Calculated properties

NbTiMo2 (space group F-43m) / LAK / density of states N(E) averaged over approximately E$_F$ ± 0.2 eV: 1.177 states/eV per atom / ⟨v$_F$⟩: 4.786 10⁵ m/s
SrBi2HfO6 (space group R3) / DFT-HSE06 / lowest optical-branch frequency at the BZ center (negative for an imaginary mode): 73.55 cm^-1
trigonal ZrHfNbN$_3$ (space group P3m1, no. 156), (0001) in-plane biaxial strain of -0.75% / optPBE-vdW / average volume per atom: 11.5 Å^3/atom
hexagonal SrAuAs (space group P6$_3$/mmc, no. 194) / DFT-HSE06 / computed VBM–CBM gap: 0.00 eV
rhombohedral SrZrO$_3$ (space group R3c, no. 161) / DFT (LDA) / computed E$_g$ (direct): 3.756 eV
1T-PdSe$_2$ (space group P$\bar{3}$m1, no. 164), under uniaxial strain of +2% in the [0001] direction / SCAN / density of states N(E) averaged over approximately E$_F$ ± 0.2 eV: 0.354 states/eV per atom / ⟨v$_F$⟩: 4.737 10⁵ m/s
tetragonal Na$_6$S$_2$Se (space group I4/mmm, no. 139) / PBEsol+U / average volume per atom: 23.9 Å^3/atom
B2 RuSi / DFT-r2SCAN / average volume per atom: 12.4 Å^3/atom
rutile VO$_2$, under uniaxial strain of +1% in the [110] direction / DFT-r2SCAN / lowest optical-branch frequency at the BZ center (negative for an imaginary mode): -283.6 cm^-1
trigonal InGa$_2$PSb$_2$ (space group P3m1, no. 156) / DFT-r2SCAN (remark: doubtful; metallic, and in good metals electrons carry most of the heat; the lattice part leaves out scattering by electrons, so may be too high) / lattice thermal conductivity in the c direction at 300 K: 7.317 W/m-K
trigonal MoTa$_2$V$_3$C$_3$ (space group P3m1, no. 156) / r2SCAN+SOC / average volume per atom: 12.1 Å^3/atom
tetragonal Nb$_5$Ru (space group P4/mmm, no. 123) / DFT-PBEsol / K$_0$: 208 GPa
RhAl3 (space group Pm-3n) / DFT-r2SCAN / λ: 0.138 / electron mean free path at 300 K: 20.20 nm
tetragonal Cu$_4$Zn$_3$Al (space group I4/mmm, no. 139) / DFT (LDA) / density of states N(E) averaged over approximately E$_F$ ± 0.2 eV: 0.207 states/eV per atom
AuInAg (space group R-3m) / DFT-PBEsol / density of states N(E) averaged over approximately E$_F$ ± 0.2 eV: 0.350 states/eV per atom
cubic Mo$_3$WO$_8$ (space group Pm$\bar{3}$m, no. 221) / DFT-HSE06 (remark: doubtful: the cells may be in different spin or electronic states, so their differences needn't come from the stated change) / net magnetization: 0.33 μ_B/atom
hexagonal LuLiO$_2$ (space group P6$_3$/mmc, no. 194) / SevenNet-l3i5 (machine-learned potential) / average volume per atom: 14.3 Å^3/atom
CaMgSe2 (space group P4/mmm) / MACE-MPA-0 (machine-learned potential) / lowest optical-branch frequency at the BZ center (negative for an imaginary mode): 68.27 cm^-1
MgZn3Se3Te (space group Amm2), +3% biaxial strain in the (001) plane / DFT-PBEsol / lowest optical-branch frequency at the BZ center (negative for an imaginary mode): 47.36 cm^-1
A15 Nb3Ge (space group Pm-3n), -1.5% uniaxial strain along [001] / HISS+SOC / density of states N(E) averaged over approximately E$_F$ ± 0.2 eV: 0.807 states/eV per atom
tetragonal Fr$_3$ScF$_6$ (space group I4/m, no. 87), constrained to the Fr$_3$LuF$_6$ lattice / DFT-r2SCAN / lowest optical-branch frequency at the BZ center (negative for an imaginary mode): 12.41 cm^-1 / one-third of the trace of the high-frequency dielectric tensor: 2.299 / n$_{avg}$ (long-wavelength limit, mean over directions): 1.516 / optical birefringence (extraordinary minus ordinary): 0.007
tetragonal Fe$_3$Pt$_2$Pd (space group P4/mmm, no. 123) / EAM (force field) / average volume per atom: 13.0 Å^3/atom
rhombohedral MoB$_3$ (space group R$\bar{3}$m, no. 166) / vdW-DF3-opt2 / density of states N(E) averaged over approximately E$_F$ ± 0.2 eV: 0.118 states/eV per atom
La4Ga4SeS (space group C2/m) / DFT-HSE06 / computed VBM–CBM gap: 0.00 eV
fcc Ag / PET-MAD-S 1.6 (machine-learned potential) / average volume per atom: 17.5 Å^3/atom; vs experiment: volume = 17.06 Å³/atom (diffraction)
hexagonal IrB (space group P6$_3$/mmc, no. 194) / DFT-r2SCAN / unit-cell parameter a: 3.473 Å / c: 3.992 Å / ρ: 16.17 g/cc / ⟨d$_{NN}$⟩: 2.118 Å
orthorhombic InSn$_2$ (space group Fmmm, no. 69) / DFT-PBEsol (remark: without LO-TO splitting) / highest optical phonon frequency at Γ: 98 cm^-1
cubic Ti$_6$Ga$_2$O (space group Fm$\bar{3}$m, no. 225) / DFT-HSE06 / average volume per atom: 14.6 Å^3/atom
hexagonal TlGaSSe (space group P6$_3$mc, no. 186), (0001) in-plane biaxial strain of +1.2% / HSE06+D3(BJ) / average volume per atom: 25.0 Å^3/atom
rhombohedral Mg$_2$CdZn$_2$Se$_5$ (space group R3m, no. 160), (0001) in-plane biaxial strain of +1% / DFT-r2SCAN (remark: without LO-TO splitting) / highest optical phonon frequency at Γ: 319 cm^-1
RbScTe2 (space group P63/mmc), +0.8% biaxial strain in the (0001) plane / DFT-HSE06 / computed VBM–CBM gap: 1.75 eV
trigonal TiCrSe$_2$ (space group P$\bar{3}$1m, no. 162) / DFT-PBEsol (remark: doubtful) / formation energy: -0.68 eV atom⁻¹